Benchmark for C14H14Cl2N2O4Pt (C2/c)

Volume. Calculations give 10.91 Å³/atom with HSE06+D3, 10.66 Å³/atom with rVV10, 10.79 Å³/atom with PET-OMat-S+D3(BJ) (machine-learned potential), 10.55 Å³/atom with r²SCAN+rVV10 and 10.65 Å³/atom with r²SCAN+D3(BJ). Measurements give 10.99 Å³/atom (150 K, diffraction).